Computed values

formula, symmetry, case, measured, method, result
LiV3Se6, "P-3m1, trigonal", -, -, DFT (PBE), magnetic moment per atom 0.08 μB per atom
Mo3Fe3Al2C2, P-4m2, at 2 GPa, -, LAK, calculated VBM–CBM gap 0.00 eV
AlB5N6, "Amm2, orthorhombic", -, -, HSE06@PBE, calculated smallest direct gap 4.446 eV
MnO2, I4/m, spins alternating (001) planes, "MnO2 (rutile, P42/mnm): ordered moment 2.34 μB (for Mn, neutron scattering)", DFT (PBE), highest spin magnetic moment among all atomic sites 2.610 μB; energy difference ΔE with respect to the ferromagnetically initialised state -72.60 meV per Mn atom